Simulation summary

Formula & Symmetry & Case & Functional & Remark & Result & measured \\
\hline
trigonal LN (11$\bar{2}$0) surface & - & 7.8 Å thick film & HSE06@PBE & - & calculated bandgap 4.9 eV & bulk LiNbO3 (R3c): optical gap = 3.85 eV (optical absorption) \\
CaAl2Si2-type BaCd$_{2}$As$_{2}$ & - & - & DFT-PBEsol & - & volume 27 A^3/atom & - \\
Ba1 O3 Sr2 & #164 & neutral Sr vacancy (VSr), 24-atom supercell, elemental reference states & DFT-PBEsol & - & defect formation enthalpy ΔH$_{f}$ 7.6 eV & - \\
3R-MoSe2 & R3m & sheet, 3 layers & DFT (LDA) & doubtful & valence band maximum below the vacuum level 5.2 eV & - \\
zinc-blende ZnTe & - & - & hybrid DFT (HSE06) & - & calculated bandgap 2.2 eV & band gap = 2.39 eV (2 K) \\
Al1 As1 Ga1 In2 P3 & #8 & - & PBEsol+D3(BJ) & - & volume 23 A^3/atom & - \\
La1 Na1 Te2 (10$\bar{1}$0) surface & #166 & 7.9 Å thick film & vdW-DF-C09 & - & CBM depth below vacuum 3.6 eV & - \\
HfZrTi2Ge4Si4 & C2 & - & DFT (r2SCAN) & - & E$_{form}$ -0.4 eV atom⁻¹ & - \\